Simulation summary

formula  symmetry  case  method  remark  result  observed
PtVO4  C2/m  temperature: 300  HSE06  without scattering by spins  lattice thermal conductivity in its best direction at 300 K by the Boltzmann equation in HSE06 63.27 W/(m K); mean lattice thermal conductivity with one isotope of each element at 300 K by the Boltzmann equation in HSE06 34.18 W/(m K); lattice thermal conductivity along a at 300 K by the Boltzmann equation in HSE06 23.65 W/(m K); lattice thermal conductivity along b at 300 K by the Boltzmann equation in HSE06 63.27 W/(m K); lattice thermal conductivity along c at 300 K by the Boltzmann equation in HSE06 15.69 W/(m K)  -
rhombohedral RaSnF6  R-3  temperature: 300  HSE06  -  lattice thermal conductivity in its best direction at 300 K by the Boltzmann equation in HSE06 1.19 W/(m K); mean lattice thermal conductivity with one isotope of each element at 300 K by the Boltzmann equation in HSE06 1.08 W/(m K); share of the heat-carrying phonons' scattering that is by four-phonon collisions at 300 K by the Boltzmann equation in HSE06 26.7 %; free path beyond which half of the heat is carried at 300 K by the Boltzmann equation in HSE06 2.8 nm; lattice thermal conductivity along a at 300 K by the Boltzmann equation in HSE06 1.03 W/(m K); lattice thermal conductivity along b at 300 K by the Boltzmann equation in HSE06 1.03 W/(m K)  -
monoclinic Rb3Ca2VMo2O12  C2/c  temperature: 300  HSE06  -  lattice thermal conductivity in its best direction at 300 K by the Boltzmann equation in HSE06 0.61 W/(m K); mean lattice thermal conductivity with one isotope of each element at 300 K by the Boltzmann equation in HSE06 0.56 W/(m K); share of the heat-carrying phonons' scattering that is by four-phonon collisions at 300 K by the Boltzmann equation in HSE06 28.4 %; free path beyond which half of the heat is carried at 300 K by the Boltzmann equation in HSE06 4.9 nm; lattice thermal conductivity along a at 300 K by the Boltzmann equation in HSE06 0.58 W/(m K); lattice thermal conductivity along b at 300 K by the Boltzmann equation in HSE06 0.54 W/(m K)  -
MgSiF6  P312  temperature: 300  HSE06  -  lattice thermal conductivity in its best direction at 300 K by the Boltzmann equation in HSE06 10.78 W/(m K); mean lattice thermal conductivity with one isotope of each element at 300 K by the Boltzmann equation in HSE06 8.95 W/(m K); share of the heat-carrying phonons' scattering that is by four-phonon collisions at 300 K by the Boltzmann equation in HSE06 9.1 %; free path beyond which half of the heat is carried at 300 K by the Boltzmann equation in HSE06 23.7 nm; lattice thermal conductivity along a at 300 K by the Boltzmann equation in HSE06 7.96 W/(m K); lattice thermal conductivity along b at 300 K by the Boltzmann equation in HSE06 7.96 W/(m K)  -
rhombohedral LiGa2Al4SnAs7  R3m  -  HSE06  -  lattice thermal conductivity in its best direction at 300 K by the Boltzmann equation in HSE06 22.72 W/(m K)  -
monoclinic BaIn4Se7  Pc  temperature: 300  HSE06  -  lattice thermal conductivity in its best direction at 300 K by the Boltzmann equation in HSE06 0.42 W/(m K); mean lattice thermal conductivity with one isotope of each element at 300 K by the Boltzmann equation in HSE06 0.37 W/(m K); share of the heat-carrying phonons' scattering that is by four-phonon collisions at 300 K by the Boltzmann equation in HSE06 18.0 %; free path beyond which half of the heat is carried at 300 K by the Boltzmann equation in HSE06 12.6 nm; lattice thermal conductivity along a at 300 K by the Boltzmann equation in HSE06 0.41 W/(m K); lattice thermal conductivity along b at 300 K by the Boltzmann equation in HSE06 0.35 W/(m K)  -
defect chalcopyrite ZnGa2S4  I-4  temperature: 300  HSE06  -  lattice thermal conductivity in its best direction at 300 K by the Boltzmann equation in HSE06 19.31 W/(m K); mean lattice thermal conductivity with one isotope of each element at 300 K by the Boltzmann equation in HSE06 16.25 W/(m K); share of the heat-carrying phonons' scattering that is by four-phonon collisions at 300 K by the Boltzmann equation in HSE06 8.0 %; free path beyond which half of the heat is carried at 300 K by the Boltzmann equation in HSE06 179.7 nm; lattice thermal conductivity along a at 300 K by the Boltzmann equation in HSE06 13.90 W/(m K); lattice thermal conductivity along b at 300 K by the Boltzmann equation in HSE06 13.90 W/(m K)  -
15R-ZnS  R3m  temperature: 300  HSE06  -  lattice thermal conductivity in its best direction at 300 K by the Boltzmann equation in HSE06 30.06 W/(m K); mean lattice thermal conductivity with one isotope of each element at 300 K by the Boltzmann equation in HSE06 32.65 W/(m K); share of the heat-carrying phonons' scattering that is by four-phonon collisions at 300 K by the Boltzmann equation in HSE06 18.1 %; free path beyond which half of the heat is carried at 300 K by the Boltzmann equation in HSE06 333.1 nm; lattice thermal conductivity along a at 300 K by the Boltzmann equation in HSE06 30.06 W/(m K); lattice thermal conductivity along b at 300 K by the Boltzmann equation in HSE06 30.06 W/(m K)  ZnS (wurtzite, P63mc): thermal conductivity 27 W/(m K) (in the basal plane)
cubic LaAc3Al4O12  Im-3m  temperature: 300, grain: 20  HSE06  -  lattice thermal conductivity in its best direction at 300 K by the Boltzmann equation in HSE06 11.00 W/(m K); mean lattice thermal conductivity with one isotope of each element at 300 K by the Boltzmann equation in HSE06 11.03 W/(m K); share of the heat-carrying phonons' scattering that is by four-phonon collisions at 300 K by the Boltzmann equation in HSE06 7.0 %; free path beyond which half of the heat is carried at 300 K by the Boltzmann equation in HSE06 7.1 nm; lattice thermal conductivity along a at 300 K by the Boltzmann equation in HSE06 11.00 W/(m K); lattice thermal conductivity along b at 300 K by the Boltzmann equation in HSE06 11.00 W/(m K)  -
zircon-type YVO4  -  temperature: 300  HSE06  -  lattice thermal conductivity in its best direction at 300 K by the Boltzmann equation in HSE06 11.39 W/(m K); mean lattice thermal conductivity with one isotope of each element at 300 K by the Boltzmann equation in HSE06 8.95 W/(m K); share of the heat-carrying phonons' scattering that is by four-phonon collisions at 300 K by the Boltzmann equation in HSE06 7.3 %; free path beyond which half of the heat is carried at 300 K by the Boltzmann equation in HSE06 21.3 nm; lattice thermal conductivity along a at 300 K by the Boltzmann equation in HSE06 7.72 W/(m K); lattice thermal conductivity along b at 300 K by the Boltzmann equation in HSE06 7.72 W/(m K)  thermal conductivity 8.9 W/(m K) (in the basal plane, 295 K, quasi-one-dimensional flash method)
orthorhombic MgGa3GeN5  C222_1  temperature: 300  HSE06  -  lattice thermal conductivity in its best direction at 300 K by the Boltzmann equation in HSE06 94.10 W/(m K); mean lattice thermal conductivity with one isotope of each element at 300 K by the Boltzmann equation in HSE06 93.96 W/(m K); share of the heat-carrying phonons' scattering that is by four-phonon collisions at 300 K by the Boltzmann equation in HSE06 2.4 %; free path beyond which half of the heat is carried at 300 K by the Boltzmann equation in HSE06 327.6 nm; lattice thermal conductivity along a at 300 K by the Boltzmann equation in HSE06 72.73 W/(m K); lattice thermal conductivity along b at 300 K by the Boltzmann equation in HSE06 92.27 W/(m K)  -
rhombohedral Mg3V2O8  R-3m  -  HSE06  -  lattice thermal conductivity in its best direction at 300 K by the Boltzmann equation in HSE06 8.38 W/(m K)  -
T′-La2CuO4  I4/mmm  temperature: 300  HSE06  without scattering by spins, k-mesh untested  lattice thermal conductivity in its best direction at 300 K by the Boltzmann equation in HSE06 8.53 W/(m K); mean lattice thermal conductivity with one isotope of each element at 300 K by the Boltzmann equation in HSE06 7.23 W/(m K); lattice thermal conductivity along a at 300 K by the Boltzmann equation in HSE06 8.53 W/(m K); lattice thermal conductivity along b at 300 K by the Boltzmann equation in HSE06 8.53 W/(m K); lattice thermal conductivity along c at 300 K by the Boltzmann equation in HSE06 4.54 W/(m K)  -
cubic CdRh2Se4  Fd-3m  temperature: 300, grain: 50  HSE06  -  lattice thermal conductivity in its best direction at 300 K by the Boltzmann equation in HSE06 12.50 W/(m K); mean lattice thermal conductivity with one isotope of each element at 300 K by the Boltzmann equation in HSE06 12.69 W/(m K); share of the heat-carrying phonons' scattering that is by four-phonon collisions at 300 K by the Boltzmann equation in HSE06 4.7 %; free path beyond which half of the heat is carried at 300 K by the Boltzmann equation in HSE06 169.4 nm; lattice thermal conductivity along a at 300 K by the Boltzmann equation in HSE06 12.50 W/(m K); lattice thermal conductivity along b at 300 K by the Boltzmann equation in HSE06 12.50 W/(m K)  -
chalcopyrite MgSiP2  -  temperature: 300  HSE06  -  lattice thermal conductivity in its best direction at 300 K by the Boltzmann equation in HSE06 26.48 W/(m K); mean lattice thermal conductivity with one isotope of each element at 300 K by the Boltzmann equation in HSE06 26.71 W/(m K); share of the heat-carrying phonons' scattering that is by four-phonon collisions at 300 K by the Boltzmann equation in HSE06 6.7 %; free path beyond which half of the heat is carried at 300 K by the Boltzmann equation in HSE06 195.4 nm; lattice thermal conductivity along a at 300 K by the Boltzmann equation in HSE06 26.48 W/(m K); lattice thermal conductivity along b at 300 K by the Boltzmann equation in HSE06 26.48 W/(m K)  -